DFT results

1. rock-salt MgO, uniaxial ε_[110] = +1.5%, ε⊥ = 0: HSE theoretical band gap 6.0 eV [observed: unstrained MgO (magnesia, Fm-3m): band gap 7.8 eV]
2. trigonal Zn6S5Se (P3m1, no. 156), (0001) in-plane biaxial strain of -1%: GGA-PBE theoretical band gap 1.7 eV
3. monoclinic HgZn3S2Se2 (Cm, no. 8): HSE06@PBE theoretical band gap 1.6 eV
4. chalcopyrite ZnGeAs2 (I-42d), +1.5% uniaxial strain along [001]: r²SCAN theoretical band gap 0.6 eV [observed: unstrained ZnGeAs2 (I-42d): band gap 1.16 eV (thermal gap, extrapolated to 0 K, conductivity)]
5. tetragonal AlIn2As3 (I-4m2, no. 119): PBE+D3(BJ) theoretical band gap 0.2 eV
6. monoclinic IrTiSi2 (P21/m, no. 11), (001) in-plane biaxial strain of -1%: GGA-PBEsol theoretical band gap 0.0 eV
7. cubic GeTe (Fm-3m): GGA-PBEsol theoretical band gap 0.2 eV [observed: GeTe (amorphous): optical gap 0.5 eV (300 K, photon energy where absorption coefficient is 100 cm-1, optical absorption)]
8. rhombohedral GaInSc2S6 (R3, no. 146): vdW-DF-cx theoretical band gap 1.6 eV
9. CuInW2O8 (C2/c): B3LYP theoretical band gap 1.9 eV
10. wurtzite InP (P63mc, no. 186): HSE06+D3(BJ) theoretical band gap 1.3 eV [observed: InP (P63mc): band gap 1.42 eV (nanostructure, 300 K, photoluminescence)]
11. Hf2SSe2Te (P3m1), at 0.5 GPa: r2SCAN+rVV10 theoretical band gap 0.0 eV
12. cubic BaSnO3 (Pm-3m), +3% biaxial strain in the (111) plane, other dimensions held: WC theoretical band gap 0.0 eV [observed: unstrained BaSnO3 (perovskite, Pm-3m): band gap 3.1 eV]
13. cubic SiGe7 (P-43m, no. 215), biaxially strained by +1.6% in the (111) plane, cell otherwise fixed: optB88-vdW theoretical band gap 0.0 eV
14. orthorhombic SnSiO4 (Cmmm, no. 65), biaxially strained by -4.5% in the (100) plane, cell otherwise fixed: HSE06@PBE theoretical band gap 5.2 eV
15. ε-NbN: RPBE theoretical band gap 0.0 eV [observed: NbN (Fm-3m): band gap 0 eV (a metal, no gap)]
16. orthorhombic ZrSn2SiO6 (Amm2, no. 38), same cell size and shape as Ge2ZrSiO6: r2SCAN+rVV10 theoretical band gap 2.3 eV
17. trigonal HgCd5S3Te3 (P3m1, no. 156), (11-20) in-plane biaxial strain of -1%: GGA-PBE theoretical band gap 0.0 eV
18. V5B2Si (I4/mcm), +1.6% biaxial strain in the (100) plane, other dimensions held: DFT-LDA theoretical band gap 0.0 eV
19. Mo4SSeTe6, free-standing 2D crystal: GGA-PBE theoretical band gap 0.0 eV
20. orthorhombic TiZrPb2O6 (Pmm2, no. 25), (010) in-plane biaxial strain of +2.25%: PBE0 theoretical band gap 4.1 eV
21. rhombohedral AlGaO3 (R32, no. 155): r2SCAN+D4 theoretical band gap 4.8 eV [observed: AlGaO3 (alloy, R-3c): band gap 6.45 eV (film, XPS energy-loss onset)]
22. Hg2MgSTe2 (Imm2), +2% uniaxial strain along [100], other dimensions held: mBJ theoretical band gap 0.8 eV
23. cubic FeMgPbH6 (F-43m, no. 216), external pressure of 8 GPa: GGA-PBEsol theoretical band gap 0.3 eV
24. tetragonal AlH2F (P4/mmm, no. 123), same cell size and shape as GaH2F: HSE03 theoretical band gap 2.5 eV
25. monoclinic ZrO2 (P21/c), +1.5% uniaxial strain along [010]: HSE06@PBE theoretical band gap 5.6 eV [observed: unstrained ZrO2 (P21/c): band gap 5.5 eV]
26. monoclinic SnGe3SSe3 (Pm, no. 6): rev-vdW-DF2 theoretical band gap 0.7 eV
27. HfSnS2Se2, free-standing 2D crystal: LDA (VWN) theoretical band gap 0.0 eV
28. alpha-As: DFT-LDA theoretical band gap 0.0 eV [observed: As (Cmce): band gap 0.29 eV (quoted from a scanning tunnelling study)]
29. trigonal NiPtFe2 (P3m1, no. 156), same cell size and shape as Ru2PtNi: SCAN theoretical band gap 0.0 eV
30. wurtzite CdS: r2SCAN+D3(BJ) theoretical band gap 1.7 eV [observed: band gap 2.42 eV]
31. AlSb (Pa-3): TPSS (remark: doubtful: the gap is so narrow that the bands may be crossed or inverted) theoretical band gap 0.1 eV [observed: AlSb (zincblende, F-43m): band gap 1.6 eV (0 K)]
32. cubic perovskite AlYO3, external pressure of 2 GPa: WC theoretical band gap 2.8 eV